Computed values

Rb3CsH4Se4 (P1) was studied in r²SCAN, where its volume equals 30.7 Å³/atom.
Ca3SrTe2S2 (Cmmm) (+1.5% (001) biaxial strain, out-of-plane dimension fixed) was studied in r²SCANh+SOC, where its theoretical band gap equals 2.68 eV.
Within HSE12s, TiNbGe (I4/mmm) (at the lattice parameters of HfTiGe) (remark: without LO-TO splitting) is found to have a highest zone-center phonon frequency of 354 cm-1.
Within PBEsol, orthorhombic WP2 (+2% (001) biaxial strain, out-of-plane dimension fixed) is found to have a lowest optical phonon at the zone centre (negative if imaginary) of 153.7 cm⁻¹.
ZnMoNbTi (P4mm) (-2% uniaxial deformation along [001]) was studied in HSE06, where its volume equals 15.9 Å³/atom.
Within PBEsol, Al4ScLuS8 (C2/m) (remark: without LO-TO splitting) is found to have a highest zone-center phonon frequency of 391 cm-1.
Within r²SCAN, wurtz-stannite CdAg2SiS4 ((010) biaxial strain, ε = +1.6%) is found to have a theoretical smallest direct gap of 1.476 eV. When unstrained CdAg2SiS4 (Pmn21) is measured, the band gap is 2.56 eV (powder, diffuse reflectance).
Within r²SCAN, Cd2KCsOSe2 (Cm) is found to have a formation energy of -1.18 eV/atom.
Cu2PdSr (R-3m) was studied in r²SCAN+SOC, where its mean Fermi velocity equals 6.724 10⁵ m/s.
Within r²SCAN, AgKF6 (R-3m) (pressurized to 1.5 GPa) (remark: doubtful: two programs disagree under PBEsol) is found to have a lowest optical phonon at the zone centre (negative if imaginary) of -61.62 cm⁻¹.
Within PBEsol, MgBa2SeO6 (Fm-3m) is found to have a shear modulus (Hill average) of 80.13 GPa, a Young's modulus (Hill average) of 199.0 GPa, an elastic constant C11 of 201.3 GPa, an elastic constant C12 of 92.07 GPa and an elastic constant C44 of 103.6 GPa.
Within r²SCAN, Ra4SO3 (C2/m) is found to have a theoretical band gap of 1.79 eV.